Calculated properties

Calculations on a (010)-oriented surface of InGaAlSb3 (Imm2, no. 44) (slab thickness = 4.4 Å) with PBE+D3(BJ) yield an electron affinity (EA) of 3.99 eV.
With r²SCAN, we obtain for Y_Zr in HfZrO4 (Pc, no. 7) (substituted fraction x = 1/4) a substitution energy E_sub of 2.69 eV.
Calculations on a (100)-oriented surface of TaWMoSi6 (Fmm2, no. 42) (slab thickness = 4.6 Å) with PBEsol yield a surface formation energy of 2.34 J/m^2.
Calculations on Zn_In (site 3 of 3) in ScIn3O6 (R3, no. 146) (substituted fraction x = 1/12) with PET-OMat-S (machine-learned potential) yield a substitution energy E_sub of 1.58 eV.
Calculations on Te_As (site 2 of 3) in In3GaSbAs3 (Pmm2, no. 25) (8.33% Te doping, +1% biaxial strain in the (001) plane ({001} in the parent tetragonal cell)) with PBEsol yield an a-axis length of 4.340 angstrom, a b of 4.367 angstrom, a lattice parameter c of 12.20 angstrom, an average nearest-neighbor distance at the 4-coordinate dopant site of 2.828 angstrom and an atomic volume change ΔΩ/Ω0 of 1.405 %.
Calculations on the (11-20) surface of TiW2 (P-3m1) (8.9 Å film) with PBEsol yield a theoretical band-gap energy of 0.00 eV.
With r²SCAN, we obtain for a (010)-oriented surface of CoCuAl2 (Cmmm, no. 65) (slab thickness = 9.8 Å) (remark: doubtful: it includes the strain energy of another functional's geometry) a surface formation energy of 2.11 J/m^2.
With TPSS, we obtain for a (10-10)-oriented surface of hexagonal InN (slab thickness = 12.3 Å) an ionization potential of 4.99 eV.
Calculations on a (11-20)-oriented surface of Al5PAs4 (R3m, no. 160) (slab thickness = 8.0 Å) with PBE yield an electron affinity (EA) of 4.22 eV.
With PBE, we obtain for a (11-20)-oriented surface of MgCd2O3 (P3m1, no. 156) (slab thickness = 6.9 Å) an electron affinity (EA) of 4.52 eV.
With r²SCAN, we obtain for Ga_Ge (site 3 of 6) in Ge6SiC (P3m1, no. 156) (substituted fraction x = 1/24) a density of states within about 0.4 eV of the Fermi energy of 0.103 states/eV per atom.
With PET-OMat-S (machine-learned potential), we obtain for SnSiS2Se2 (C2, no. 5) a compression modulus of 19 GPa.
With PBEsol, we obtain for a (110)-oriented surface of InGaSe2 (P4/mmm, no. 123) (slab thickness = 5.7 Å) a density of states within about 0.2 eV of the Fermi energy of 0.337 states/eV per atom.
With PET-MAD-S 1.6 (machine-learned potential), we obtain for B2 TiRu (Pm-3m) a mean atomic volume of 14.5 Å³/atom. In experiments on TiRu (Pm-3m), the volume is 14.47 Å³/atom (diffraction).
With r²SCAN, we obtain for AlWRu (P3m1, no. 156) a density of states within about 0.2 eV of the Fermi energy of 0.718 states/eV per atom and a mean carrier speed at the Fermi energy of 4.077 10⁵ m/s.
Calculations on In_Ga^0 in CuPt-type InGaAs2 (28-atom host supercell, chemical potentials taken from the elemental phases) with PET-OMAD-S (machine-learned potential) yield an E_f of 0.12 eV.
With optB86b-vdW, we obtain for SnSiGe2 (R3m, no. 160) a density of states within about 0.4 eV of the Fermi energy of 0.083 states/eV per atom.
Calculations on a (100)-oriented surface of In2AlP2As (Imm2, no. 44) (slab thickness = 8.3 Å) with rev-vdW-DF2 (remark: doubtful: it includes the strain energy of another functional's geometry) yield a surface formation energy of 0.76 J/m^2.
With PBE, we obtain for WGeSi (I4mm, no. 107) an a-axis length of 3.287 angstrom, a lattice parameter c of 8.084 angstrom, a density of 10.82 g/cm3, a mean nearest-neighbour distance of 2.649 angstrom and a min. internuclear distance of 2.647 angstrom.
With MACE-MPA-0 (machine-learned potential), we obtain for NbSb5O6 (I4/mmm, no. 139) a mean atomic volume of 16.8 Å³/atom.
With PBE, we obtain for Ga_P^0 in Ga2PSb (P3m1, no. 156) (36-atom host supercell, chemical potentials taken from the elemental phases) an E_f of 1.17 eV.
Calculations on AlIn3N4 (Pm-3m, no. 221) with PBE yield a theoretical band-gap energy of 0.35 eV.
Calculations on Ca3Ag3As2P (P-62m, no. 189) with r²SCAN (remark: doubtful: it includes the strain energy of another functional's geometry) yield a heat of formation of -0.87 eV/atom.
Calculations on Ga_Mg in Mg3ZnO4 (Pm-3m, no. 221) (substituted fraction x = 1/12) with vdW-DF (remark: doubtful: it includes the strain energy of another functional's geometry) yield a substitution energy E_sub of 4.56 eV.